crystal	symmetry	case	method	volume [Å³ per atom]	experimental value
tetragonal BaCuSn3	I4mm	+1% biaxial strain parallel to (100)	DFT (PBEsol)	26	-
C15 NbCr2	-	+1.5% biaxial strain parallel to (001)	DFT (PBEsol)	14	unstrained NbCr2 (Fd-3m): volume = 14.13 Å³/atom (diffraction)